{"formula": "alpha-quartz silicon(IV) oxide", "sg": "P3121", "case": "+0.75% biaxial strain in the (0001) plane", "xc": "HSE06@PBE", "calculated direct gap E_g,dir [eV]": 7.937, "expt.": "unstrained SiO2 (P42/mnm): optical gap 8.75 eV (single crystal, 290 K, optical absorption threshold)"}
{"formula": "GaAlS3", "sg": "Cc", "xc": "GW (G₀W₀@PBE)", "calculated direct gap E_g,dir [eV]": 3.676}
{"formula": "BeCdSi2P4", "sg": "I-4", "case": "at 12 GPa", "xc": "HSE06@PBE", "calculated direct gap E_g,dir [eV]": 1.878}
{"formula": "Al4PAs3", "sg": "R3m", "case": "+1.5% biaxial strain in the (0001) plane", "xc": "GGA-PBEsol", "calculated direct gap E_g,dir [eV]": 1.744}
{"formula": "YInGa2Al2Sb6", "sg": "Cm", "xc": "GGA-PBEsol", "calculated direct gap E_g,dir [eV]": 0.285}
{"formula": "LiCaF3", "sg": "Pm-3m", "xc": "r²SCAN", "calculated direct gap E_g,dir [eV]": 7.476}
{"formula": "Na2FeO3", "sg": "Cmc21", "case": "-0.5% biaxial strain in the (001) plane", "xc": "PBE0", "remark": "doubtful: the step to a band edge, which was taken from another method's bands, may not hold here", "calculated direct gap E_g,dir [eV]": 3.022}
{"formula": "CuAg2TeS3I", "sg": "Cm", "xc": "GGA-PBE", "calculated direct gap E_g,dir [eV]": 0.731}
{"formula": "ordered In2S0.5SeTe1.5", "case": "nanosheet, on the lattice of Sb4SSe2Te3", "xc": "HSE06@PBE", "calculated direct gap E_g,dir [eV]": 0.843}
{"formula": "Pb2HfSnO6", "sg": "Pmm2", "case": "+1.2% biaxial strain in the (001) plane", "xc": "HSE06@PBE", "calculated direct gap E_g,dir [eV]": 3.672}
{"formula": "AlTaO4 (aluminum orthotantalate)", "sg": "Cmmm", "xc": "r²SCAN+rVV10", "calculated direct gap E_g,dir [eV]": 2.332}
{"formula": "cubic perovskite caesium lead iodide", "xc": "GGA-PBE", "calculated direct gap E_g,dir [eV]": 1.427}
{"formula": "Ge5Si", "sg": "P3m1", "case": "-2% biaxial strain in the (0001) plane", "xc": "GGA-PBEsol", "calculated direct gap E_g,dir [eV]": 0.459}
{"formula": "LuNbO4 (lutetium orthoniobate)", "sg": "P-4m2", "xc": "PBEsol0", "calculated direct gap E_g,dir [eV]": 4.141}
{"formula": "PbCdSeTe", "sg": "P3m1", "xc": "PBE0@PBE", "calculated direct gap E_g,dir [eV]": 2.619}
{"formula": "33R-SiC", "sg": "R3m", "xc": "GFN1-xTB (tight binding)", "calculated direct gap E_g,dir [eV]": 2.997, "expt.": "SiC (3C, F-43m): smallest direct gap 5.8 eV (X5v-X1c critical point transition, assigned with band calculation, reflectivity)"}
{"formula": "Ba2TiSnO6", "sg": "Fm-3m", "case": "at 6 GPa", "xc": "PBE0", "calculated direct gap E_g,dir [eV]": 5.549}
{"formula": "LaMnBiO", "sg": "P4/nmm", "case": "at 4 GPa", "xc": "SCAN", "calculated direct gap E_g,dir [eV]": 0.839}
{"formula": "half-Heusler titanium cobalt antimonide", "case": "at 2 GPa", "xc": "GW (G₀W₀@PBE)", "calculated direct gap E_g,dir [eV]": 2.034}
{"formula": "rutile tin(IV) oxide", "case": "-0.8% biaxial strain in the (001) plane", "xc": "HSE06@PBE", "calculated direct gap E_g,dir [eV]": 2.807, "expt.": "SnO2 (P42/mnm): band gap 3.7 eV (n-type)"}
{"formula": "Cs2NaBiI6", "sg": "Fm-3m", "case": "+0.75% biaxial strain in the (111) plane", "xc": "HSE06@PBE", "calculated direct gap E_g,dir [eV]": 3.198}
{"formula": "InGa2Al3N6", "sg": "Pm", "xc": "LDA", "calculated direct gap E_g,dir [eV]": 1.930}
{"formula": "ordered Hf0.75Zr0.25O2", "sg": "P-42m", "case": "+1% uniaxial strain along [001]", "xc": "HSE06@PBE", "calculated direct gap E_g,dir [eV]": 6.487}
{"formula": "Ca3GeS", "sg": "Pnma", "xc": "HSE", "calculated direct gap E_g,dir [eV]": 1.232}